Comparing methods with experiment: lattice constant c

Y3MnAu5 (R-3). Calculations give 18.21 Å with GGA-PBE and 17.97 Å with GGA-PBEsol. Measurements give 18.144 Å (293 K, diffraction).

covellite CuS. Calculations give 16.42 Å with PBE0, 16.19 Å with GGA-PBEsol and 16.5 Å with GGA-PBE. In the lab it is 16.34 Å (covellite, 298 K, X-ray diffraction) and 16.38 Å (covellite type (B18)).

tetragonal YBa2Cu3O6. Calculations give 11.92 Å with r2SCAN meta-GGA and 12.15 Å with GGA-PBE. Measurements give 11.83 Å (tetragonal, fresh sample, oxygen content estimated from cell, X-ray diffraction) and 11.8 Å (tetragonal, oxygen-deficient).

Cu2WSe4 (P-42m). Calculations give 5.515 Å with r2SCAN+rVV10. Experiment gives 5.552 Å (powder XRD).